Simulation summary

Within HSE06, tetragonal NaInTe2 in I4/mcm is found to have a calculated smallest direct band-gap energy Eg,dir of 1.53 eV and a calculated electronic band gap Eg with SOC included of 1.23 eV.
tetragonal MgInGaS4 in I-4 was studied in HSE06, where its calculated smallest direct band-gap energy Eg,dir equals 3.35 eV.
SmScO3 in Pnma was studied in HSE06 (remark: 4f levels left out), where its calculated smallest direct band-gap energy Eg,dir equals 6.25 eV. Experiment gives SmScO3 (Pnma) an optical gap of 5.55 eV (from extrapolating the direct absorption edge, at an unstated temperature, by spectroscopic ellipsometry, on a film).
SrCa(O2)2 in P4/mmm was studied in HSE06, where its calculated smallest direct band-gap energy Eg,dir equals 4.78 eV.
monoclinic Sr2Ti6O13 in C2/m was studied in r2SCAN+U, where its calculated smallest direct band-gap energy Eg,dir equals 0.86 eV.
trigonal (H3O)2HfF6 in P-3m1 was studied in HSE06, where its calculated smallest direct band-gap energy Eg,dir equals 9.47 eV.
Within HSE06, monoclinic Sr3Nd4O9 in Cc (remark: 4f levels left out) is found to have a calculated smallest direct band-gap energy Eg,dir of 5.40 eV.
chalcopyrite MgSnSb2 (no spin) was studied in r2SCAN+rVV10, where its calculated smallest direct band-gap energy Eg,dir equals 0.80 eV.
Within HSEsol, monoclinic Mg2Ge3O8 in C2/m is found to have a calculated smallest direct band-gap energy Eg,dir of 5.80 eV, a calculated density of 4.99 g cm⁻³ and an energy relative to competing phases of 30 meV/atom.
monoclinic Li3Ni4SbO8 in C2/m was studied in r2SCAN+U, where its calculated smallest direct band-gap energy Eg,dir equals 2.29 eV and its calculated electronic band gap Eg with SOC included equals 2.29 eV.
Within r²SCAN, BaTiN2 in P4/nmm is found to have a calculated smallest direct band-gap energy Eg,dir of 1.20 eV.
Within HSE06, MgRuO4 in P2/c is found to have a calculated smallest direct band-gap energy Eg,dir of 1.44 eV and a calculated electronic band gap Eg with SOC included of 1.40 eV.